ScFeP [Pnma] | r²SCAN | bulk modulus: 133 GPa
Cs3Mg2H7 [I4/mmm] | r²SCAN | bulk modulus: 21 GPa
CuGaCr4Se8 [F-43m] | r²SCAN | bulk modulus: 79 GPa
aluminum selenide [Cc] | r²SCAN | bulk modulus: 35 GPa
N-phase sodium niobate | r²SCAN | bulk modulus: 119 GPa [experimental value: NaNbO3 (Pbcm): bulk modulus = 157.5 GPa (298 K)]
BaV3O8 [P21/m] | r²SCAN+U+rVV10 | bulk modulus: 77 GPa
YPt5Al2 [I4/mmm] | r²SCAN | bulk modulus: 190 GPa
Mn5B6 [Cmmm] | r²SCAN | bulk modulus: 242 GPa
MnSc2Se2S2 [Cm] | r²SCAN | bulk modulus: 61 GPa
Mo2SeS3 [P3m1] | r²SCAN+rVV10 | bulk modulus: 56 GPa
Hg2Mo2O7 [P2/c] | r²SCAN+U | bulk modulus: 56 GPa
monoclinic neodymium dititanate [P21] | r²SCAN+U | bulk modulus: 163 GPa
AgGa2AsSe2 [I-4m2] | r²SCAN+rVV10 | bulk modulus: 64 GPa
VNiGa [P63/mmc] | PBEsol | bulk modulus: 178 GPa
Mn3GeO6 [R3] | r²SCAN | bulk modulus: 183 GPa
Li6O(PO4)Cl [F-43m] | r²SCAN | bulk modulus: 66 GPa
Ca6ZrS8 [Fm-3m] | r²SCAN | bulk modulus: 55 GPa
ordered Mg0.5Cd0.5Te [P-4m2] | r²SCAN+rVV10 | bulk modulus: 40 GPa
Ca8Bi4H2O [I4/mmm] | r²SCAN+rVV10 | bulk modulus: 47 GPa
IrAu8 [I4/mmm] | r²SCAN | bulk modulus: 170 GPa
ThPt3 [P63/mmc] | r²SCAN | bulk modulus: 186 GPa
Sr2CoTeO6 [P21/c] | r²SCAN+U | bulk modulus: 139 GPa
VFeP [Pnma] | r²SCAN | bulk modulus: 226 GPa
GaIr2O6 [P42/mnm] | r²SCAN | bulk modulus: 260 GPa
LaNbSi3 [P63/mmc] | r²SCAN | bulk modulus: 120 GPa
MgB2C2 [Pnnm] | r²SCAN | bulk modulus: 147 GPa
BaRh2Si9 [C2/c] | r²SCAN | bulk modulus: 119 GPa
Cs3Sb2Br9 [P-3m1] | r²SCAN+rVV10 | bulk modulus: 16 GPa [experimental value: bulk modulus = 13.1 GPa (trigonal layered halide perovskite, powder, high-pressure synchrotron XRD)]
Fe(C4H8O2)Cl2·2H2O [P21/c] | r²SCAN+rVV10 | bulk modulus: 18 GPa
AgZn3GaS5 [P1] | r²SCAN+rVV10 | bulk modulus: 77 GPa
C16 Zr2Ni [I4/mcm] | r²SCAN | bulk modulus: 123 GPa [experimental value: bulk modulus = 119 GPa (CuAl2 (C16) type, extrapolated to 0 K)]
nickel orthotitanate [Fd-3m] | r²SCAN | bulk modulus: 200 GPa